Simulation summary

At the PET-OMat-S (machine-learned potential) level, SrCu2O2 (space group I41/amd) (+1% biaxial strain in the (110) plane) shows a volume of 15.1 Å³/atom. According to PBE+D3(BJ), AuInSSe (space group P3m1) has a volume of 26.5 Å³/atom. According to r2SCAN, a 2D sheet of C (+0.8% biaxial strain in its plane) (remark: doubtful) has a work function of 4.35 eV. At the r2SCAN+D3(BJ)-ATM level, Ba3ZrTi2O9 (space group Amm2) (+1% biaxial strain in the (001) plane) shows a mean electron effective mass of 0.92 m_e. According to HSE06, a 2D sheet of WMoO6 (+1.5% uniaxial strain along a shortest lattice vector) (remark: doubtful) has an ionization energy of 9.18 eV. At the r2SCAN level, cubic perovskite CaTiO3 (remark: doubtful) shows a hole mass (harmonic mean over directions) of 1.152 m_e. Experimentally, MoSSe (Janus 2H-type monolayer, P3m1) has a highest zone-centre phonon of 444 cm⁻¹ (monolayer, 10 K, Raman). At the MACE-MPA-0+D3(BJ) (machine-learned potential) level, MoSSe (space group P-6m2) (+1% biaxial strain in the (0001) plane) (remark: without LO-TO splitting) shows a highest zone-center phonon frequency of 462 cm-1. At the PBE level, NaAuClBr (space group R3m) (remark: doubtful) shows a hole mass (harmonic mean over directions) of 0.378 m_e. At the PBEsol level, Mn3IrN (space group P-4m2) (-2.4% uniaxial strain along [100]) shows a net magnetic moment of 0.00 μB/atom. According to LAK, In4TeSeS2 (space group P3m1) has a hole mass (harmonic mean over directions) of 0.369 m_e. According to PBE, W6Cr7 (space group R-3m) (-1.5% biaxial strain in the (0001) plane) has a strain normal to the (0001) plane of 1.300 %. According to LDA, TiPt4Te6Se4 (space group P3m1) (-1.2% biaxial strain in the (0001) plane) has a density of states within about 0.4 eV of the Fermi level of 0.399 states/eV per atom.